BiSbSTe2, sheet by DFT (PBE) (remark: doubtful) → E_vac − E_CBM 4.29 eV
CuO (P6₃mc) by DFT (PBEsol) → average volume per atom 11.0 Å3/atom; vs observed: CuO (C2/c): volume = 10.13 Å³/atom (diffraction)
ZrTi₂NiSi₄ (Pm), +3% shear deformation between [100] and [010] by DFT (PBEsol) → DOS within ~0.2 eV of EF 0.577 states/eV per atom
4H-Si by GW (G₀W₀@PBE) → computed Eg 1.08 eV; vs observed: Si (α): band gap = 1.1 eV
Bi₃SbS₃Te₃, 2D slab, in-plane strain: -1%, biaxial by PBE+D3 → direction-averaged hole mass mh (harmonic mean) 0.326 m0
Co₂Ni₂GeSi₃ (Pm) by DFT (PBEsol) → average volume per atom 11.9 Å3/atom
Rh₂AgCu₃ (Pm) by DFT (LDA) → DOS within ~0.2 eV of EF 0.805 states/eV per atom
MnPS3 (C2/m), +1% biaxial strain in the (001) plane by DFT (r2SCAN) → total magnetic moment per atom 0.00 Bohr magnetons per atom
Ti4NbN5 (C2/m), +2% uniaxial strain along [100], other dimensions held by DFT (PBE) → average distance from each atom to its closest neighbor 2.125 Å, shortest Nb nearest-neighbour distance 2.187 Å, largest Nb–ligand distance in the first coordination shell 2.208 Å
InB₂P₃ (Cmcm) by DFT (LDA) → ΔHf 0.32 eV atom⁻¹
Nb₂O₅ (Pbam), ε_[010] = +0.5%, uniaxial by DFT (r2SCAN) (remark: doubtful) → direction-averaged hole mass mh (harmonic mean) 3.920 m0
ZrTa6C7 (R-3m) by DFT (PBEsol) → K0 328 GPa
TiHfCN (P4/mmm), +2% biaxial strain in the (001) plane, other dimensions held by DFT (r2SCAN) → DOS within ~0.2 eV of EF 0.307 states/eV per atom, mean Fermi velocity ⟨vF⟩ 6.564 10⁵ m/s, E_strained − E_unstrained 16.51 meV per atom, average in-plane normal stress (+ tensile, − compressive) 11.53 GPa
WTa₃N₄ (P3̄m1) by DFT (LDA) → theoretical density 15.73 g/cm^3, average distance from each atom to its closest neighbor 2.190 Å, a-axis lattice constant 2.880 Å, c 11.51 Å, avg. NN distance at the Ta site (6 neighbors) 2.199 Å
SnVH3 (Cmcm) by optB88-vdW → DOS within ~0.2 eV of EF 0.381 states/eV per atom, DOS spin polarization near EF 40.59 %, maximum site-projected spin moment 1.360 μB
L10 PtFe (P4/mmm) by DFT (PBE) → DOS within ~0.2 eV of EF 0.672 states/eV per atom, mean Fermi velocity ⟨vF⟩ 5.024 10⁵ m/s, DOS spin polarization near EF -41.08 %, maximum site-projected spin moment 2.944 μB; vs observed: ordered moment = 2.8 μB (for Fe, by neutron diffraction, on a bulk sample)